Computed values

[Boltzmann equation in r2SCAN] Ag₂ZnSnS₄ (silver zinc tin sulfide) (space group I-4): ratio of coherence conductivity κc to total lattice thermal conductivity κL at 300 K (BTE with the r2SCAN functional) = 12.35 %, highest-to-lowest directional ratio of lattice thermal conductivity κl at 300 K obtained by solving the BTE with r2SCAN force constants = 1.15, worst-direction phonon thermal conductivity kph at 300 K (Boltzmann transport, r2SCAN) = 0.77 W m-1 K-1, r2SCAN Boltzmann-equation mean phonon linewidth relative to frequency at 300 K = 3.44 %, orientation-averaged phonon thermal conductivity at 300 K from r²SCAN Boltzmann transport calculations = 0.85 W m-1 K-1, average lattice thermal conductivity at 300 K for a grain size of 20 nm (r2SCAN) = 0.52 W m-1 K-1
[Boltzmann equation in r2SCAN] Sc₂Ti₂O₇ (space group C2/m): ratio of coherence conductivity κc to total lattice thermal conductivity κL at 300 K (BTE with the r2SCAN functional) = 8.07 %, highest-to-lowest directional ratio of lattice thermal conductivity κl at 300 K obtained by solving the BTE with r2SCAN force constants = 1.21, worst-direction phonon thermal conductivity kph at 300 K (Boltzmann transport, r2SCAN) = 6.42 W m-1 K-1, r2SCAN average phonon linewidth-to-frequency ratio at 300 K = 2.9 %, lattice thermal conductivity (κxx + κyy + κzz)/3 at 300 K in r2SCAN = 6.93 W m-1 K-1
[Boltzmann equation in r2SCAN+rVV10] InSe₃ (space group P1): ratio of coherence conductivity κc to total lattice thermal conductivity κL at 300 K (BTE with the r2SCAN functional) = 5.25 %, highest-to-lowest directional ratio of lattice thermal conductivity κl at 300 K obtained by solving the BTE with r2SCAN force constants = 4.04, worst-direction phonon thermal conductivity kph at 300 K (Boltzmann transport, r2SCAN) = 0.51 W m-1 K-1, r2SCAN Boltzmann-equation mean phonon linewidth relative to frequency at 300 K = 2.21 %
[Boltzmann equation in r2SCAN+rVV10] ZrSiTe₄ (space group Cmc2₁): ratio of coherence conductivity κc to total lattice thermal conductivity κL at 300 K (BTE with the r2SCAN functional) = 1.00 %, highest-to-lowest directional ratio of lattice thermal conductivity κl at 300 K obtained by solving the BTE with r2SCAN force constants = 7.41, lowest directional κL at 300 K (r2SCAN+vdW) = 1.17 W m-1 K-1, mean phonon Γ/ω (r2SCAN+vdW, 300 K) = 1.3 %, orientation-averaged phonon thermal conductivity at 300 K from r²SCAN Boltzmann transport calculations = 4.29 W m-1 K-1
[Boltzmann equation in r2SCAN+rVV10] MgZn₂S₃ (space group Imm2): ratio of coherence conductivity κc to total lattice thermal conductivity κL at 300 K (BTE with the r2SCAN functional) = 0.73 %, r2SCAN Boltzmann-equation mean phonon linewidth relative to frequency at 300 K = 1.39 %
[Boltzmann equation in r2SCAN+rVV10] ScSbS₃ (space group P2₁/m) (remark: relaxed again to a c axis 8% shorter than its try's): ratio of coherence conductivity κc to total lattice thermal conductivity κL at 300 K (BTE with the r2SCAN functional) = 3.68 %, highest-to-lowest directional ratio of lattice thermal conductivity κl at 300 K obtained by solving the BTE with r2SCAN force constants = 6.68, worst-direction phonon thermal conductivity kph at 300 K (Boltzmann transport, r2SCAN) = 1.31 W m-1 K-1, r2SCAN Boltzmann-equation mean phonon linewidth relative to frequency at 300 K = 1.68 %, orientation-averaged phonon thermal conductivity at 300 K from r²SCAN Boltzmann transport calculations = 5.21 W m-1 K-1
[Boltzmann equation in r2SCAN+rVV10] LiZn₂InTe₄ (space group I-42m): ratio of coherence conductivity κc to total lattice thermal conductivity κL at 300 K (BTE with the r2SCAN functional) = 1.02 %, highest-to-lowest directional ratio of lattice thermal conductivity κl at 300 K obtained by solving the BTE with r2SCAN force constants = 1.04, worst-direction phonon thermal conductivity kph at 300 K (Boltzmann transport, r2SCAN) = 6.84 W m-1 K-1, r2SCAN Boltzmann-equation mean phonon linewidth relative to frequency at 300 K = 1.38 %, orientation-averaged phonon thermal conductivity at 300 K from r²SCAN Boltzmann transport calculations = 7.04 W m-1 K-1
[Boltzmann equation in r2SCAN+rVV10] SbSiSe (space group P-1): ratio of coherence conductivity κc to total lattice thermal conductivity κL at 300 K (BTE with the r2SCAN functional) = 0.98 %, highest-to-lowest directional ratio of lattice thermal conductivity κl at 300 K obtained by solving the BTE with r2SCAN force constants = 10.05, worst-direction phonon thermal conductivity kph at 300 K (Boltzmann transport, r2SCAN) = 0.96 W m-1 K-1, r2SCAN Boltzmann-equation mean phonon linewidth relative to frequency at 300 K = 0.93 %, mean phonon thermal conductivity κph at 300 K calculated using r2SCAN with van der Waals corrections = 4.54 W m-1 K-1
[Boltzmann equation in r2SCAN] MgGaAlTe4 (space group I-4): ratio of coherence conductivity κc to total lattice thermal conductivity κL at 300 K (BTE with the r2SCAN functional) = 0.79 %, highest-to-lowest directional ratio of lattice thermal conductivity κl at 300 K obtained by solving the BTE with r2SCAN force constants = 1.36, worst-direction phonon thermal conductivity kph at 300 K (Boltzmann transport, r2SCAN) = 4.58 W m-1 K-1, r2SCAN average phonon linewidth-to-frequency ratio at 300 K = 0.9 %, orientation-averaged phonon thermal conductivity at 300 K from r²SCAN Boltzmann transport calculations = 5.12 W m-1 K-1
[Boltzmann equation in r2SCAN] SrZr(BO₃)₂ (space group R-3): ratio of coherence conductivity κc to total lattice thermal conductivity κL at 300 K (BTE with the r2SCAN functional) = 6.34 %, highest-to-lowest directional ratio of lattice thermal conductivity κl at 300 K obtained by solving the BTE with r2SCAN force constants = 1.51, worst-direction phonon thermal conductivity kph at 300 K (Boltzmann transport, r2SCAN) = 3.44 W m-1 K-1, r2SCAN average phonon linewidth-to-frequency ratio at 300 K = 2.3 %, orientation-averaged phonon thermal conductivity at 300 K from r²SCAN Boltzmann transport calculations = 4.62 W m-1 K-1
[Boltzmann equation in r2SCAN] B4 magnesium selenide: ratio of coherence conductivity κc to total lattice thermal conductivity κL at 300 K (BTE with the r2SCAN functional) = 0.15 %, highest-to-lowest directional ratio of lattice thermal conductivity κl at 300 K obtained by solving the BTE with r2SCAN force constants = 1.17, worst-direction phonon thermal conductivity kph at 300 K (Boltzmann transport, r2SCAN) = 23.56 W m-1 K-1, r2SCAN Boltzmann-equation mean phonon linewidth relative to frequency at 300 K = 0.74 %, orientation-averaged phonon thermal conductivity at 300 K from r²SCAN Boltzmann transport calculations = 24.91 W m-1 K-1
[Boltzmann equation in r2SCAN] AgZn₂GaSe₄ (space group I-42m): ratio of coherence conductivity κc to total lattice thermal conductivity κL at 300 K (BTE with the r2SCAN functional) = 4.14 %, highest-to-lowest directional ratio of lattice thermal conductivity κl at 300 K obtained by solving the BTE with r2SCAN force constants = 1.07, worst-direction phonon thermal conductivity kph at 300 K (Boltzmann transport, r2SCAN) = 2.80 W m-1 K-1, r2SCAN Boltzmann-equation mean phonon linewidth relative to frequency at 300 K = 2.13 %, orientation-averaged phonon thermal conductivity at 300 K from r²SCAN Boltzmann transport calculations = 2.93 W m-1 K-1
[Boltzmann equation in r2SCAN] Lu₆WO₁₂ (space group R-3): ratio of coherence conductivity κc to total lattice thermal conductivity κL at 300 K (BTE with the r2SCAN functional) = 13.03 %, r2SCAN Boltzmann-equation mean phonon linewidth relative to frequency at 300 K = 2.44 %
[Boltzmann equation in r2SCAN] AgAsO₂ (space group C2): ratio of coherence conductivity κc to total lattice thermal conductivity κL at 300 K (BTE with the r2SCAN functional) = 16.83 %, highest-to-lowest directional ratio of lattice thermal conductivity κl at 300 K obtained by solving the BTE with r2SCAN force constants = 1.15, lowest directional κL at 300 K (r2SCAN) = 1.18 W m-1 K-1, r2SCAN Boltzmann-equation mean phonon linewidth relative to frequency at 300 K = 7.12 %, orientation-averaged phonon thermal conductivity at 300 K from r²SCAN Boltzmann transport calculations = 1.29 W m-1 K-1
[Boltzmann equation in r2SCAN+rVV10] TlPt₂S₃ (space group P-3m1) (remark: relaxed again to a c axis 7% shorter than its try's): ratio of coherence conductivity κc to total lattice thermal conductivity κL at 300 K (BTE with the r2SCAN functional) = 5.95 %, r2SCAN Boltzmann-equation mean phonon linewidth relative to frequency at 300 K = 1.22 %
[Boltzmann equation in r2SCAN] HfTi₃O₈ (space group P-1): ratio of coherence conductivity κc to total lattice thermal conductivity κL at 300 K (BTE with the r2SCAN functional) = 23.00 %, highest-to-lowest directional ratio of lattice thermal conductivity κl at 300 K obtained by solving the BTE with r2SCAN force constants = 1.22, worst-direction phonon thermal conductivity kph at 300 K (Boltzmann transport, r2SCAN) = 3.38 W m-1 K-1, r2SCAN Boltzmann-equation mean phonon linewidth relative to frequency at 300 K = 3.10 %, lattice thermal conductivity (κxx + κyy + κzz)/3 at 300 K in r2SCAN = 3.84 W m-1 K-1
[Boltzmann equation in r2SCAN] AgMg₂InS₄ (space group Cm): ratio of coherence conductivity κc to total lattice thermal conductivity κL at 300 K (BTE with the r2SCAN functional) = 7.69 %, r2SCAN anisotropy ratio (max/min) of the lattice thermal conductivity κL at 300 K = 2.23, lowest directional κL at 300 K (r2SCAN) = 1.15 W m-1 K-1, r2SCAN average phonon linewidth-to-frequency ratio at 300 K = 3.1 %, orientation-averaged phonon thermal conductivity at 300 K from r²SCAN Boltzmann transport calculations = 1.80 W m-1 K-1
[Boltzmann equation in r2SCAN] CaFe2O4-type strontium yttrium oxide: ratio of coherence conductivity κc to total lattice thermal conductivity κL at 300 K (BTE with the r2SCAN functional) = 10.62 %, highest-to-lowest directional ratio of lattice thermal conductivity κl at 300 K obtained by solving the BTE with r2SCAN force constants = 2.45, worst-direction phonon thermal conductivity kph at 300 K (Boltzmann transport, r2SCAN) = 2.93 W m-1 K-1, r2SCAN Boltzmann-equation mean phonon linewidth relative to frequency at 300 K = 2.40 %, orientation-averaged phonon thermal conductivity at 300 K from r²SCAN Boltzmann transport calculations = 4.41 W m-1 K-1, average lattice thermal conductivity at 300 K for a grain size of 20 nm (r2SCAN) = 2.44 W m-1 K-1; vs observed: thermal conductivity = 7.6 W/(m K) (polycrystal, 99% dense, 300 K, laser flash with DSC heat capacity)
[Boltzmann equation in r2SCAN] BaBi2O6 (space group P-31m): ratio of coherence conductivity κc to total lattice thermal conductivity κL at 300 K (BTE with the r2SCAN functional) = 3.36 %, highest-to-lowest directional ratio of lattice thermal conductivity κl at 300 K obtained by solving the BTE with r2SCAN force constants = 1.89, worst-direction phonon thermal conductivity kph at 300 K (Boltzmann transport, r2SCAN) = 2.62 W m-1 K-1, r2SCAN Boltzmann-equation mean phonon linewidth relative to frequency at 300 K = 1.47 %, orientation-averaged phonon thermal conductivity at 300 K from r²SCAN Boltzmann transport calculations = 4.17 W m-1 K-1, average lattice thermal conductivity at 300 K for a grain size of 20 nm (r2SCAN) = 2.01 W m-1 K-1
[Boltzmann equation in r2SCAN+rVV10] wurtzite-stannite Cu₂MgSiS₄: ratio of coherence conductivity κc to total lattice thermal conductivity κL at 300 K (BTE with the r2SCAN functional) = 3.47 %, highest-to-lowest directional ratio of lattice thermal conductivity κl at 300 K obtained by solving the BTE with r2SCAN force constants = 1.31, worst-direction phonon thermal conductivity kph at 300 K (Boltzmann transport, r2SCAN) = 4.19 W m-1 K-1, r2SCAN Boltzmann-equation mean phonon linewidth relative to frequency at 300 K = 2.52 %, orientation-averaged phonon thermal conductivity at 300 K from r²SCAN Boltzmann transport calculations = 4.95 W m-1 K-1
[Boltzmann equation in r2SCAN+rVV10] ZrS₂ (zirconium disulfide) (space group P-3m1): ratio of coherence conductivity κc to total lattice thermal conductivity κL at 300 K (BTE with the r2SCAN functional) = 0.85 %, highest-to-lowest directional ratio of lattice thermal conductivity κl at 300 K obtained by solving the BTE with r2SCAN force constants = 4.83, worst-direction phonon thermal conductivity kph at 300 K (Boltzmann transport, r2SCAN) = 3.46 W m-1 K-1, r2SCAN Boltzmann-equation mean phonon linewidth relative to frequency at 300 K = 3.83 %, mean phonon thermal conductivity κph at 300 K calculated using r2SCAN with van der Waals corrections = 12.28 W m-1 K-1; vs observed: thermal conductivity = 2.22 W/(m K)
[Boltzmann equation in r2SCAN] InGaAl₂O₆ (space group C2/c): ratio of coherence conductivity κc to total lattice thermal conductivity κL at 300 K (BTE with the r2SCAN functional) = 8.19 %, highest-to-lowest directional ratio of lattice thermal conductivity κl at 300 K obtained by solving the BTE with r2SCAN force constants = 1.42, worst-direction phonon thermal conductivity kph at 300 K (Boltzmann transport, r2SCAN) = 5.42 W m-1 K-1, r2SCAN Boltzmann-equation mean phonon linewidth relative to frequency at 300 K = 2.37 %, lattice thermal conductivity (κxx + κyy + κzz)/3 at 300 K in r2SCAN = 6.31 W m-1 K-1
[Boltzmann equation in r2SCAN] MgAl₂Te₄ (space group I-4): ratio of coherence conductivity κc to total lattice thermal conductivity κL at 300 K (BTE with the r2SCAN functional) = 0.68 %, highest-to-lowest directional ratio of lattice thermal conductivity κl at 300 K obtained by solving the BTE with r2SCAN force constants = 1.33, worst-direction phonon thermal conductivity kph at 300 K (Boltzmann transport, r2SCAN) = 4.92 W m-1 K-1, r2SCAN average phonon linewidth-to-frequency ratio at 300 K = 0.7 %, orientation-averaged phonon thermal conductivity at 300 K from r²SCAN Boltzmann transport calculations = 5.46 W m-1 K-1
[Boltzmann equation in r2SCAN] B3 magnesium sulfide: ratio of coherence conductivity κc to total lattice thermal conductivity κL at 300 K (BTE with the r2SCAN functional) = 0.41 %, highest-to-lowest directional ratio of lattice thermal conductivity κl at 300 K obtained by solving the BTE with r2SCAN force constants = 1.00, worst-direction phonon thermal conductivity kph at 300 K (Boltzmann transport, r2SCAN) = 43.36 W m-1 K-1, r2SCAN Boltzmann-equation mean phonon linewidth relative to frequency at 300 K = 0.63 %, lattice thermal conductivity (κxx + κyy + κzz)/3 at 300 K in r2SCAN = 43.4 W m-1 K-1
[Boltzmann equation in r2SCAN+rVV10] NaBiTe₂ (space group R-3m): ratio of coherence conductivity κc to total lattice thermal conductivity κL at 300 K (BTE with the r2SCAN functional) = 8.00 %, highest-to-lowest directional ratio of lattice thermal conductivity κl at 300 K obtained by solving the BTE with r2SCAN force constants = 1.70, worst-direction phonon thermal conductivity kph at 300 K (Boltzmann transport, r2SCAN) = 0.95 W m-1 K-1, r2SCAN Boltzmann-equation mean phonon linewidth relative to frequency at 300 K = 4.00 %, orientation-averaged phonon thermal conductivity at 300 K from r²SCAN Boltzmann transport calculations = 1.39 W m-1 K-1; vs observed: NaBiTe2 (alloy, Fm-3m): thermal conductivity = 0.64 W/(m K) (300 K)
[Boltzmann equation in r2SCAN] LuYO2(O2) (space group Cm): ratio of coherence conductivity κc to total lattice thermal conductivity κL at 300 K (BTE with the r2SCAN functional) = 1.01 %, highest-to-lowest directional ratio of lattice thermal conductivity κl at 300 K obtained by solving the BTE with r2SCAN force constants = 1.43, worst-direction phonon thermal conductivity kph at 300 K (Boltzmann transport, r2SCAN) = 12.52 W m-1 K-1, r2SCAN Boltzmann-equation mean phonon linewidth relative to frequency at 300 K = 1.21 %, lattice thermal conductivity (κxx + κyy + κzz)/3 at 300 K in r2SCAN = 15.72 W m-1 K-1
[Boltzmann equation in r2SCAN] In₆TeO₁₂ (space group R-3): ratio of coherence conductivity κc to total lattice thermal conductivity κL at 300 K (BTE with the r2SCAN functional) = 9.82 %, r2SCAN anisotropy ratio (max/min) of the lattice thermal conductivity κL at 300 K = 1.34, lowest directional κL at 300 K (r2SCAN) = 4.56 W m-1 K-1, r2SCAN average phonon linewidth-to-frequency ratio at 300 K = 2.4 %, orientation-averaged phonon thermal conductivity at 300 K from r²SCAN Boltzmann transport calculations = 5.07 W m-1 K-1
[Boltzmann equation in r2SCAN] BaAs₂O₆ (space group C2/c): ratio of coherence conductivity κc to total lattice thermal conductivity κL at 300 K (BTE with the r2SCAN functional) = 6.38 %, highest-to-lowest directional ratio of lattice thermal conductivity κl at 300 K obtained by solving the BTE with r2SCAN force constants = 2.17, lowest directional κL at 300 K (r2SCAN) = 2.79 W m-1 K-1, r2SCAN Boltzmann-equation mean phonon linewidth relative to frequency at 300 K = 1.48 %, orientation-averaged phonon thermal conductivity at 300 K from r²SCAN Boltzmann transport calculations = 3.97 W m-1 K-1
[Boltzmann equation in r2SCAN+rVV10] Ba₂GeSe (space group Cmcm): ratio of coherence conductivity κc to total lattice thermal conductivity κL at 300 K (BTE with the r2SCAN functional) = 2.20 %, r2SCAN Boltzmann-equation mean phonon linewidth relative to frequency at 300 K = 1.43 %
[Boltzmann equation in r2SCAN+rVV10] CuMgInTe₃ (space group Cm): ratio of coherence conductivity κc to total lattice thermal conductivity κL at 300 K (BTE with the r2SCAN functional) = 0.69 %, highest-to-lowest directional ratio of lattice thermal conductivity κl at 300 K obtained by solving the BTE with r2SCAN force constants = 1.31, worst-direction phonon thermal conductivity kph at 300 K (Boltzmann transport, r2SCAN) = 5.50 W m-1 K-1, r2SCAN Boltzmann-equation mean phonon linewidth relative to frequency at 300 K = 1.36 %, mean phonon thermal conductivity κph at 300 K calculated using r2SCAN with van der Waals corrections = 6.19 W m-1 K-1
[Boltzmann equation in r2SCAN] GdRhTe (space group F-43m): ratio of coherence conductivity κc to total lattice thermal conductivity κL at 300 K (BTE with the r2SCAN functional) = 1.68 %, r2SCAN Boltzmann-equation mean phonon linewidth relative to frequency at 300 K = 1.04 %
[Boltzmann equation in r2SCAN+rVV10] AsSe₂ (space group P2₁): ratio of coherence conductivity κc to total lattice thermal conductivity κL at 300 K (BTE with the r2SCAN functional) = 7.99 %, highest-to-lowest directional ratio of lattice thermal conductivity κl at 300 K obtained by solving the BTE with r2SCAN force constants = 1.92, worst-direction phonon thermal conductivity kph at 300 K (Boltzmann transport, r2SCAN) = 0.73 W m-1 K-1, r2SCAN Boltzmann-equation mean phonon linewidth relative to frequency at 300 K = 1.49 %, orientation-averaged phonon thermal conductivity at 300 K from r²SCAN Boltzmann transport calculations = 1.05 W m-1 K-1